First-principles data

As measured, SiC (P63mc) has a volume of 10.34 Å³/atom (diffraction). With r²SCAN, we obtain for 2H-SiC in P63mc a volume per atom of 10.3 A^3/atom.
As measured, ErAs (Fm-3m) has a volume of 23.54 Å³/atom (diffraction). With PET-OMat-S (machine-learned potential), we obtain for B1 ErAs (remark: not the ground state) a volume per atom of 24.0 A^3/atom.
Calculations on cubic Sc₂FeAlO₆ in Fm-3m with PET-OMat-S (machine-learned potential) yield a volume per atom of 10.0 A^3/atom.
With r²SCAN, we obtain for tetragonal VWO₅ in I4mm a volume per atom of 16.6 A^3/atom.
With SevenNet-0 (machine-learned potential), we obtain for MgCo3O4 in Cm a volume per atom of 12.3 A^3/atom.
With GGA-PBEsol, we obtain for SnGe3Si2N8 in Pm a volume per atom of 12.3 A^3/atom.
As measured, unstrained ZnSe (F-43m) has a volume of 22.76 Å³/atom (diffraction). With GGA-PBE, we obtain for cubic ZnSe (under uniaxial strain of +1.2% in the [110] direction) a volume per atom of 23.6 A^3/atom.
Calculations on NbWGeSi3 in Amm2 with GGA-PBE yield a volume per atom of 14.7 A^3/atom.
With GGA-PBE, we obtain for Ga3Al4PAs6 in Cm (-2% biaxial strain in the (100) plane) a volume per atom of 22.5 A^3/atom.
With PET-MAD-S 1.6 (machine-learned potential), we obtain for Sn2ScTaO6 in Fm-3m (at 10 GPa) a volume per atom of 12.6 A^3/atom.
Calculations on orthorhombic CeAu₄Si₂ in Cmmm with GGA-PBE yield a volume per atom of 19.1 A^3/atom.
Calculations on Cs3Tl2Cl5 in P4/mmm with DFT-LDA yield a volume per atom of 28.9 A^3/atom.
Calculations on orthorhombic TaTi₂Al₆ in C222 with r²SCAN yield a volume per atom of 16.6 A^3/atom.
Calculations on orthorhombic HfZr₂Nb₂C₂N₃ in Imm2 (under uniaxial strain of +0.8% in the [100] direction) with MACE-MPA-0 (machine-learned potential) yield a volume per atom of 11.9 A^3/atom.
With GGA-PBEsol, we obtain for tetragonal SrPbZr₂O₆ in I-42m a volume per atom of 13.8 A^3/atom.
Calculations on Sr4Pb3 in I-43d with PET-OMat-S (machine-learned potential) yield a volume per atom of 38.4 A^3/atom.